Simulation summary

- Fe3Ge (Pm-3m): LDA (VWN) near-Fermi-level density of states (DOS, window half-width ≈ 0.2 eV) 0.891 states/eV per atom, Fermi-surface average of vF 2.162 10⁵ m/s, DOS spin polarization near EF -62.39 %, highest spin moment of any atom 2.080 Bohr magnetons [experiment: ordered moment 2.2 μB (for Fe, magnetization and Mossbauer spectroscopy)]
- HfGeSi2O8 (P3m1, no. 156): r²SCAN+rVV10 harmonic mean of the directional hole effective masses 1.979 m0